compound & space group & case & theory & computed minimum vertical band gap [eV] & lab value \\
\hline
YSc$_{2}$In$_{3}$N$_{6}$ & No. 12 & (010)-plane biaxial strain: +0.5% & HSE03 & 3.013 & - \\
Ga$_{4}$TeSe$_{2}$S & No. 156 & - & GW (G0W0 from PBEsol) & 1.230 & - \\
Pb$_{2}$SSe & No. 156 & - & HSE06 hybrid DFT & 1.693 & PbS0.5Se0.5 (alloy, Fm-3m): band gap 0.33 eV (300 K) \\
Li$_{7}$BiO$_{6}$ & No. 146 & - & PW91 & 2.307 & - \\
niobium(V) oxide (Nb$_{2}$O$_{5}$) & No. 139 & at a pressure of 2 GPa & HSE06@PBE & 2.947 & Nb2O5 (orthorhombic, Pbam) at ambient pressure: band gap 3.5 eV \\
SiGe$_{2}$ & No. 187 & - & RPBE & 0.285 & - \\
CsGeBr$_{2}$I & No. 38 & - & HSE06@PBE & 1.307 & - \\
SnP$_{2}$S$_{6}$ & - & sheet, biaxial strain ε$_{∥}$ = +4% & HSE06 hybrid DFT & 2.419 & - \\